potassium calcium iodide (Cmcm) | mBEEF | volume 42.4 Å³/atom
Cs5F4Br (C2/m) | DFT (r2SCAN) | volume 31.8 Å³/atom
ordered HgS$_{0.5}$Se$_{0.5}$ (I4$_{1}$/amd), at 2 GPa | SevenNet-l3i5 (machine-learned potential) | volume 22.5 Å³/atom
potassium nitrate (R3m), +1% biaxial strain in the (10-10) plane | DFT (r2SCAN) | volume 15.1 Å³/atom [lab value: unstrained KNO3 (R3m): volume = 15.53 Å³/atom (298 K, diffraction)]